Calculated properties

According to GGA-PBEsol, Al3N2P (P3m1) (on the lattice of Ga3N2P) (remark: doubtful) has a Drude plasma energy (mean over directions) of 2.095 eV, a Drude plasma energy (in the basal plane) of 2.246 eV, a Drude plasma energy (along c) of 1.756 eV and a resistivity times mean free path, ρλ (along c) of 87.78 10⁻¹⁶ Ω m².
At the r2SCAN meta-GGA level, D022 Al$_3$Ti (remark: doubtful) shows a Drude plasma energy (mean over directions) of 4.414 eV, a Drude plasma energy (in the basal plane) of 4.546 eV, a Drude plasma energy (along c) of 4.135 eV and a resistivity times mean free path, ρλ (along c) of 15.13 10⁻¹⁶ Ω m².
According to GGA-PBEsol, ScAuGe (scandium gold germanide) (P6$_3$mc) has a Drude plasma energy (mean over directions) of 1.522 eV, a Drude plasma energy (in the basal plane) of 1.678 eV, a Drude plasma energy (along c) of 1.146 eV, a resistivity times mean free path, ρλ (mean over directions) of 73.41 10⁻¹⁶ Ω m², a resistivity times mean free path, ρλ (in the basal plane) of 73.74 10⁻¹⁶ Ω m² and a resistivity times mean free path, ρλ (along c) of 72.78 10⁻¹⁶ Ω m².
According to r2SCAN meta-GGA, CsCl-type RuSi (Pm$\bar{3}$m) (under uniaxial strain of +1.5% in the [110] direction) has a Drude plasma energy (mean over directions) of 5.419 eV, a resistivity times mean free path, ρλ (mean over directions) of 19.11 10⁻¹⁶ Ω m², an energy relative to the unstrained cell of 1.728 meV/atom and a uniaxial stress, positive in tension of 3.308 GPa.
According to GGA-PBEsol, ZrTaC2 (P4/mmm) (1 + 1 superlattice) has a Drude plasma energy (mean over directions) of 6.363 eV, a Drude plasma energy (in the basal plane) of 6.252 eV, a Drude plasma energy (along c) of 6.579 eV, a resistivity times mean free path, ρλ (mean over directions) of 9.845 10⁻¹⁶ Ω m², a resistivity times mean free path, ρλ (in the basal plane) of 10.17 10⁻¹⁶ Ω m² and a resistivity times mean free path, ρλ (along c) of 9.252 10⁻¹⁶ Ω m².
According to GGA-PBEsol, Nb$_2$B (niobium boride) (P$\bar{3}$m1) has a Drude plasma energy (mean over directions) of 4.698 eV, a Drude plasma energy (in the basal plane) of 5.141 eV, a Drude plasma energy (along c) of 3.655 eV, a resistivity times mean free path, ρλ (mean over directions) of 9.784 10⁻¹⁶ Ω m², a resistivity times mean free path, ρλ (in the basal plane) of 8.464 10⁻¹⁶ Ω m² and a resistivity times mean free path, ρλ (along c) of 14.22 10⁻¹⁶ Ω m².
At the GGA-PBEsol level, NaMgGe (sodium magnesium germanide) (P4/nmm) shows a Drude plasma energy (mean over directions) of 3.985 eV, a Drude plasma energy (in the basal plane) of 4.691 eV, a Drude plasma energy (along c) of 1.901 eV, a resistivity times mean free path, ρλ (mean over directions) of 18.79 10⁻¹⁶ Ω m², a resistivity times mean free path, ρλ (in the basal plane) of 14.01 10⁻¹⁶ Ω m² and a resistivity times mean free path, ρλ (along c) of 59.18 10⁻¹⁶ Ω m².
According to GGA-PBEsol, rhombohedral Sb (under uniaxial strain of -0.5% in the [1$\bar{1}$00] direction) has a Drude plasma energy (mean over directions) of 2.389 eV, a resistivity times mean free path, ρλ (mean over directions) of 82.06 10⁻¹⁶ Ω m², an energy relative to the unstrained cell of 0.148 meV/atom and a uniaxial stress, positive in tension of -0.305 GPa.
At the r2SCAN meta-GGA level, OsSi (Pm-3m) shows a Drude plasma energy (mean over directions) of 6.213 eV and a resistivity times mean free path, ρλ (mean over directions) of 16.12 10⁻¹⁶ Ω m².
According to r2SCAN meta-GGA, kotulskite (PdTe) (P63/mmc) (-0.75% biaxial strain in the (0001) plane) (remark: doubtful: the k-mesh, or the interpolation on it, may be too coarse) has a Drude plasma energy (mean over directions) of 5.568 eV, a Drude plasma energy (in the basal plane) of 4.989 eV, a Drude plasma energy (along c) of 6.575 eV, a resistivity times mean free path, ρλ (mean over directions) of 10.74 10⁻¹⁶ Ω m², a resistivity times mean free path, ρλ (in the basal plane) of 13.82 10⁻¹⁶ Ω m² and a resistivity times mean free path, ρλ (along c) of 7.433 10⁻¹⁶ Ω m².
At the GGA-PBEsol level, intermetallic RuCuAl$_4$ (I422) shows a Drude plasma energy (mean over directions) of 5.774 eV, a Drude plasma energy (in the basal plane) of 6.386 eV, a Drude plasma energy (along c) of 4.297 eV, a resistivity times mean free path, ρλ (mean over directions) of 9.650 10⁻¹⁶ Ω m², a resistivity times mean free path, ρλ (in the basal plane) of 8.002 10⁻¹⁶ Ω m² and a resistivity times mean free path, ρλ (along c) of 16.41 10⁻¹⁶ Ω m².
According to GGA-PBEsol, Mg3InC (Pm-3m) has a Drude plasma energy (mean over directions) of 5.807 eV, a resistivity times mean free path, ρλ (mean over directions) of 12.81 10⁻¹⁶ Ω m², a Poisson's ratio (Hill average) of 0.234, a longitudinal speed of sound in a polycrystal of 5.694 km/s, a transverse speed of sound in a polycrystal of 3.354 km/s and an elastic Debye temperature of 424.7 K.
At the GGA-PBEsol level, rock-salt LaSb (Fm$\bar{3}$m) (remark: doubtful) shows a Drude plasma energy (mean over directions) of 1.667 eV and a resistivity times mean free path, ρλ (mean over directions) of 91.17 10⁻¹⁶ Ω m².
At the AM05 level, B2 TiOs (Pm-3m) shows a Drude plasma energy (mean over directions) of 4.650 eV, a resistivity times mean free path, ρλ (mean over directions) of 18.19 10⁻¹⁶ Ω m², a Poisson's ratio (Hill average) of 0.276, a longitudinal speed of sound in a polycrystal of 5.800 km/s, a transverse speed of sound in a polycrystal of 3.228 km/s and an elastic Debye temperature of 441.1 K.
According to GGA-PBEsol, intermetallic LiGa (Fd$\bar{3}$m) has a Drude plasma energy (mean over directions) of 2.840 eV and a resistivity times mean free path, ρλ (mean over directions) of 42.18 10⁻¹⁶ Ω m².
According to GGA-PBE, hexagonal close-packed Zn has a Drude plasma energy (mean over directions) of 9.011 eV, a Drude plasma energy (in the basal plane) of 8.428 eV, a Drude plasma energy (along c) of 10.08 eV, a resistivity times mean free path, ρλ (mean over directions) of 9.435 10⁻¹⁶ Ω m², a resistivity times mean free path, ρλ (in the basal plane) of 10.41 10⁻¹⁶ Ω m² and a resistivity times mean free path, ρλ (along c) of 7.948 10⁻¹⁶ Ω m². Measurements on it find a plasma energy of 10 eV.
According to r2SCAN meta-GGA, TaGa3 (I4/mmm) (-1.2% biaxial strain in the (001) plane) (remark: doubtful) has a Drude plasma energy (mean over directions) of 2.546 eV, a resistivity times mean free path, ρλ (mean over directions) of 41.48 10⁻¹⁶ Ω m² and a resistivity times mean free path, ρλ (along c) of 33.02 10⁻¹⁶ Ω m².
At the GGA-PBEsol level, SrAl4 (I4/mmm) shows a Drude plasma energy (mean over directions) of 4.405 eV, a Drude plasma energy (in the basal plane) of 5.036 eV, a Drude plasma energy (along c) of 2.738 eV, a resistivity times mean free path, ρλ (mean over directions) of 20.36 10⁻¹⁶ Ω m², a resistivity times mean free path, ρλ (in the basal plane) of 16.16 10⁻¹⁶ Ω m² and a resistivity times mean free path, ρλ (along c) of 42.42 10⁻¹⁶ Ω m².
According to r2SCAN meta-GGA, intermetallic LiAl (Fd$\bar{3}$m) (lattice fixed to that of LiZn) has a Drude plasma energy (mean over directions) of 2.500 eV, a resistivity times mean free path, ρλ (mean over directions) of 41.85 10⁻¹⁶ Ω m², a Poisson's ratio (Hill average) of 0.221, a longitudinal speed of sound in a polycrystal of 8.675 km/s, a transverse speed of sound in a polycrystal of 5.190 km/s and an elastic Debye temperature of 706.8 K.
According to r2SCAN meta-GGA, LaIn3 (Pm-3m) has a Drude plasma energy (mean over directions) of 5.932 eV and a resistivity times mean free path, ρλ (mean over directions) of 12.01 10⁻¹⁶ Ω m².
At the rev-vdW-DF2 level, B2 YRh (Pm$\bar{3}$m) shows a Drude plasma energy (mean over directions) of 4.246 eV and a resistivity times mean free path, ρλ (mean over directions) of 14.76 10⁻¹⁶ Ω m².
According to GGA-PBEsol, B2 IrAl (Pm-3m) has a Drude plasma energy (mean over directions) of 4.402 eV and a resistivity times mean free path, ρλ (mean over directions) of 22.76 10⁻¹⁶ Ω m².
According to r2SCAN meta-GGA, B1 TaC has a Drude plasma energy (mean over directions) of 8.440 eV and a resistivity times mean free path, ρλ (mean over directions) of 7.005 10⁻¹⁶ Ω m². As measured, TaC (Fm-3m) has a plasma energy of 7.9 eV (fit to optical phase data).
According to r2SCAN meta-GGA, hcp La (P63/mmc) has a Drude plasma energy (mean over directions) of 4.899 eV, a Drude plasma energy (in the basal plane) of 4.591 eV, a Drude plasma energy (along c) of 5.462 eV, a resistivity times mean free path, ρλ (mean over directions) of 9.465 10⁻¹⁶ Ω m², a resistivity times mean free path, ρλ (in the basal plane) of 11.46 10⁻¹⁶ Ω m² and a resistivity times mean free path, ρλ (along c) of 7.022 10⁻¹⁶ Ω m².